Calculated properties

Cu₂HgSiSeS₃ (Cm, No. 8) | DFT (r2SCAN) | net spin moment 0.00 μB/atom
YPO4 (P21/c) | r2SCAN+rVV10 | volume 11.2 Å³ per atom [observed: YPO4 (I41/amd): volume 11.94 Å³/atom (diffraction)]
calcium ferrite-type SrIn₂O₄ | r2SCAN+rVV10 | formation energy from the elements -2.31 eV atom⁻¹
CuAlGeS₄ (I4̄, No. 82) | r2SCAN+D4 | modulus of rigidity 31 GPa | modulus of elasticity 79 GPa
Sr₂BiRhO₆ (C2/m, No. 12) | hybrid DFT (HSE06) | theoretical min. direct gap 1.16 eV
CuMoO₄-III | r2SCAN+U, with HSE06's ε∞ | highest optical phonon frequency for q → 0 including the nonanalytic term 950 cm⁻¹ | maximum refractive index n over all polarization directions 2.40
BaSi₄O₉ (P321, No. 150) | DFT (r2SCAN) | volume 11.7 Å³ per atom
scheelite-type HfSiO₄ | DFT (r2SCAN) | formation energy from the elements -3.38 eV atom⁻¹ [observed: HfSiO4 (I41/amd): formation enthalpy -2050 kJ/mol, or -3.542 eV/atom (powder, 298 K, drop solution calorimetry)]
LiMgPtSn (F4̄3m, No. 216) | r2SCAN+rVV10 | formation energy from the elements -0.70 eV atom⁻¹
MgCdTeSe (R3m) | r2SCAN with the gap of HSE06, with independent particles | optical constant k of the film at 193 nm 1.74 | n_film(193 nm) 2.09
Sb₂S₃ (Pnma, No. 62) | AMSET without the carriers' screening of phonons (r2SCAN's bands fitted to HSE06's, with spin-orbit coupling) | μp at 900 K from AMSET 4 cm² V⁻¹ s⁻¹ | (S²σ)_max for hole doping (AMSET, T = 900 K) 4.5 μW/(cm K²) | AMSET thermopower at 900 K for 10¹⁹ cm⁻³ hole doping 431 μV/K | peak p-type ZT at 900 K with an assumed lattice thermal conductivity 0.29 | hole mobility μh at 900 K along the second-highest-mobility axis (AMSET) 3 cm² V⁻¹ s⁻¹ | polar optical phonon scattering rate of holes in the pure crystal at 900 K 445.9 per ps
chalcopyrite CdSiAs₂ (I4̄2d, No. 122) | hybrid DFT (HSE06) | volume 24.0 Å³ per atom
YHf₃N₄ (C2/m, No. 12) | Meep, on r2SCAN | 365 nm extinction ratio as a wire-grid polarizer 3.3 dB | TM transmittance of the wire-grid polarizer at 365 nm 68 %
BaCu₃O₄ (Cmmm, No. 65) | r2SCAN+U | bulk elastic modulus 88 GPa
Ni₂Si₃ (P6₃/mmc, No. 194) | DFT (r2SCAN) | net spin moment 0.00 μB/atom
alpha-SnWO₄ | hybrid DFT (HSE06) | theoretical min. direct gap 2.15 eV [observed: SnWO4 (β, cubic, P213): band gap 2.6 eV]
Zn₃BeSe₄ (I4̄2m, No. 121) | DFT (r2SCAN) | crystallographic density Dx 5.10 g/cm^3 | energy relative to competing phases 10 meV/atom | energy of cohesion 3.15 eV atom⁻¹
KAsTe₂ (C2, No. 5) | G0W0@r2SCAN | G₀W₀ onset energy for fast impact ionization by hot electrons 4.48 eV | onset energy of fast impact ionization for holes (G0W0) 2.7 eV | hot-electron lifetime 15 eV above the conduction band edge (G0W0) 0.47 fs | theoretical G0W0 band gap used for the impact ionization rates 1.45 eV
Cs₄IrO₄ (C2/m, No. 12) | Boltzmann equation in r2SCAN | relative coherence contribution to the lattice thermal conductivity at 300 K (BTE, r2SCAN) 15.06 % | mean fractional phonon linewidth ⟨Γ/ω⟩ at T = 300 K from r²SCAN 5.1 %
Sc₂NS (R3̄m, No. 166) | DFT (r2SCAN) | net spin moment 0.00 μB/atom
post-perovskite CaPtO₃ | DFT (r2SCAN) | formation energy from the elements -1.79 eV atom⁻¹
AlAsO₃(0001) surface (R3̄, No. 148) | r2SCAN+D4 | surface energy γ 0.12 J m-2
La₂SnSe (I4₁/amd, No. 141), temperature: 300, grain: 1 | Boltzmann equation in the hybrid HSE06 | phonon ⟨Γ/ω⟩ at 300 K (HSE06, BTE) 0.70 % | HSE06 BTE fraction of phonon thermal conductivity arising from intermode tunneling at 300 K 2.25 %
Ba₇Nb₄MoO₂₀ (P3m1, No. 156) | hybrid DFT (HSE06) | theoretical band gap 4.01 eV
Hf₂ZrN₄ (Cmcm, No. 63) | hybrid DFT (HSE06) | theoretical min. direct gap 1.01 eV | theoretical Eg (with SOC) 0.75 eV | crystallographic density Dx 10.03 g/cm^3 | energy relative to competing phases 7 meV/atom
YCr(BO3)2 (R-3), temperature: 300 | Boltzmann equation in the hybrid HSE06 | phonon ⟨Γ/ω⟩ at 300 K (HSE06, BTE) 1.11 % | HSE06 BTE fraction of phonon thermal conductivity arising from intermode tunneling at 300 K 2.27 %
Na₂BaSnS₄ (I4̄2m, No. 121) | hybrid DFT (HSE06) | theoretical min. direct gap 3.64 eV | theoretical Eg (with SOC) 3.61 eV [observed: Na2BaSnS4 (tetragonal, I-42d): band gap 3.27 eV (single crystal)]
Sr₃CaHf₄O₁₂ (Pm, No. 6) | PBE0, of the electrons alone, at long wavelengths | Δn 0.010 | optical refractive index 1.964
PbPd2O4 (I41/a) | Meep, on r2SCAN | dense-line contrast of the mask 98.6 % | mask ΔBF between two pitches 6.1 nm
YGa3 (P63/mmc), (10-10) surface | DFT (r2SCAN) | work function φ 3.25 eV
Ca₂RhZn₆ (P3̄m1, No. 164) | DFT (r2SCAN) | crystallographic density Dx 5.95 g/cm^3 | energy relative to competing phases 36 meV/atom | energy of cohesion 2.39 eV atom⁻¹ | N(EF) 0.37 per eV per atom
Y2MgGa2 (P4/mbm) | DFT (r2SCAN) | formation energy from the elements -0.64 eV atom⁻¹